## Zr$_3$P$_2$S$_3$ [P-62m], uniaxial strain ε = -1.5% along [0001]
PBE results
volume: 19.7 Å³ per atom

## RhSBr [Pmmn]
optB88-vdW results
volume: 22.5 Å³ per atom

## WZrS$_4$ [P-6m2]
LDA results
volume: 18.6 Å³ per atom

## L12 TiPd$_3$
revPBE results
volume: 15.4 Å³ per atom
experimental value: volume 13.94 Å³/atom (diffraction)

## Mn4Ni3Pd [Im-3m], at 8 GPa
LDA results
volume: 11.2 Å³ per atom

## GeSi$_2$O$_6$ [C222]
PBE+D3(BJ) results
volume: 14.6 Å³ per atom

## YGa$_2$ [P6/mmm], uniaxial strain ε = +3% along [0001]
LAK results
volume: 22.0 Å³ per atom
experimental value: unstrained YGa2 (P6/mmm): volume 21.05 Å³/atom (diffraction)

## Mg2AsI [P3m1], -0.75% biaxial strain in the (10-10) plane
PBE results
volume: 27.0 Å³ per atom

## B27 TiSi, uniaxial strain ε = -1% along [100]
PET-OMat-S (machine-learned potential) results
volume: 14.9 Å³ per atom

## ordered MgSn$_{0.5}$Si$_{0.5}$N$_2$ [I-4], under biaxial strain of -3% in the (100) plane
PBEsol results
volume: 11.8 Å³ per atom

## Ga$_3$Al$_3$As$_5$Sb [P3m1], under biaxial strain of -1% in the (0001) plane
PET-OMat-S (machine-learned potential) results
volume: 24.3 Å³ per atom

## K$_5$AgSe$_3$ [P-62m]
r2SCAN+rVV10 results
volume: 35.3 Å³ per atom

## Ag$_5$NiSn$_2$ [Pmmn]
PBEsol results
volume: 17.2 Å³ per atom

## ordered Sn$_{0.1}$Si$_{0.4}$Ge$_{0.5}$ [R3m], under biaxial strain of -1% in the (10-10) plane
PET-OMat-S (machine-learned potential) results
volume: 23.0 Å³ per atom

## Si2CGe [R3m], +1.5% biaxial strain in the (0001) plane
PBEsol results
volume: 16.4 Å³ per atom

## W4Mo3 [Fmmm], +1% biaxial strain in the (001) plane
EAM (force field) results
volume: 16.0 Å³ per atom

## MgFe$_{11}$O$_{16}$ [Pmm2]
PBE+U results
volume: 11.3 Å³ per atom

## RePtNiGa [F-43m]
PBE results
remark: not the ground state
volume: 14.3 Å³ per atom

## ordered AlP$_{0.5}$As$_{0.5}$ [P-4m2]
PBE results
volume: 22.2 Å³ per atom

## Co$_2$PdSi$_6$ [Immm]
MACE-MPA-0 (machine-learned potential) results
volume: 13.9 Å³ per atom

## Ta$_5$N$_6$ [P6$_3$/mcm], under biaxial strain of -2% in the (0001) plane
PBEsol results
volume: 10.6 Å³ per atom
experimental value: unstrained Ta5N6 (P63/mcm): volume 10.92 Å³/atom (diffraction)

## Nd$_2$CuS$_4$ [I4/mmm]
SevenNet-0 (machine-learned potential) results
volume: 21.3 Å³ per atom

## Pb$_2$ZnS$_2$Se [P3m1]
PBEsol results
volume: 23.0 Å³ per atom

## ordered Cs$_{0.75}$Rb$_{1.25}$O [R3m]
RPBE results
volume: 39.5 Å³ per atom

## KAgBr$_2$ [P-3m1], under biaxial strain of -1.5% in the (0001) plane
LDA results
volume: 26.4 Å³ per atom

## In4GaP3As2 [R3m], -2.4% biaxial strain in the (0001) plane
GFN1-xTB (tight binding) results
volume: 25.2 Å³ per atom

## Ga2PAs [C2]
PBE results
volume: 22.2 Å³ per atom

## LiMn2N2F2 [Cm], -0.5% biaxial strain in the (001) plane
PBE results
remark: not the ground state
volume: 11.6 Å³ per atom

## CrNb$_2$N$_3$ [I4/mmm]
MACE-MPA-0 (machine-learned potential) results
remark: not the ground state
volume: 10.5 Å³ per atom

## PbGe$_9$ [Cm]
PBE results
volume: 25.6 Å³ per atom

## NaLaSn$_2$O$_6$ [Pmm2]
MACE-MPA-0 (machine-learned potential) results
volume: 13.6 Å³ per atom

## Sn [Imma]
GFN1-xTB (tight binding) results
remark: doubtful
volume: 22.5 Å³ per atom
experimental value: Sn (I41/amd): volume 27.05 Å³/atom (diffraction)